Q: What does mBEEF give for F6 Li1 Na1 Ti1 in P312, No. 149?
A: The volume is 11 Å³ per atom.

Q: What does PBEsol give for Al4 Ir5 Mo2 Ru1 in I4/mmm, No. 139?
A: The volume is 14 Å³ per atom.

Task: estimate the MACE-MPA-0 (machine-learned potential) result for Mn1 Ni7 in Fm-3m, No. 225 (biaxially strained by -2.25% in the (001) plane).
Answer: volume 11 Å³ per atom

Q: What does PET-MAD-S 1.6+D3(BJ) (machine-learned potential) give for As2 S2 Se1 in R-3m, No. 166?
A: The volume is 21 Å³ per atom.

Q: What does LDA give for LaPtSi in I41md (-1.5% biaxial strain in the (001) plane)?
A: The volume is 21 Å³ per atom.

Q: What does LDA give for inverse Heusler Mn2FeAl (remark: doubtful)?
A: The volume is 11 Å³ per atom.

Task: estimate the optB86b-vdW result for C1 Nb1 W1 in P4/nmm, No. 129.
Answer: volume 13 Å³ per atom

Task: estimate the PET-OMAD-S (machine-learned potential) result for BaSr3Ni4Si4 in I4mm (+0.75% biaxial strain in the (100) plane).
Answer: volume 24 Å³ per atom

Task: estimate the r2SCAN result for MgZnO2 in P-4m2 (at 20 GPa).
Answer: volume 10 Å³ per atom

Q: What does SevenNet-l3i5 (machine-learned potential) give for wurtz-stannite CdCu2SiS4?
A: The volume is 20 Å³ per atom.
When CdCu2SiS4 (Pmn21) is measured, the volume is 19.24 Å³/atom (diffraction).

Q: What does MACE-MPA-0 (machine-learned potential) give for magnesium orthogermanate (Mg2GeO4) in Imma, No. 74 (at 16 GPa)?
A: The volume is 10 Å³ per atom.
Measurements on Mg2GeO4 (Fd-3m) at ambient pressure find a volume of 10.01 Å³/atom (diffraction).

Q: What does PET-OMat-S (machine-learned potential) give for Al2 Ga2 P1 Sb3 in Cm, No. 8?
A: The volume is 28 Å³ per atom.

Q: What does HSE06 give for Ba3 Ga1 O1 in Pm-3m, No. 221?
A: The volume is 32 Å³ per atom.

Task: estimate the SevenNet-l3i5+D3(BJ) (machine-learned potential) result for Bi1 O1 S2 Sb1 in P4/nmm, No. 129 (biaxially strained by -1.5% in the (001) plane).
Answer: volume 20 Å³ per atom

Task: estimate the PBEsol result for La1 Nb1 O6 Sr2 in R-3, No. 148.
Answer: volume 15 Å³ per atom

Task: estimate the r2SCAN result for Br4 Cs2 I2 Ti1 in I4/mmm, No. 139.
Answer: volume 38 Å³ per atom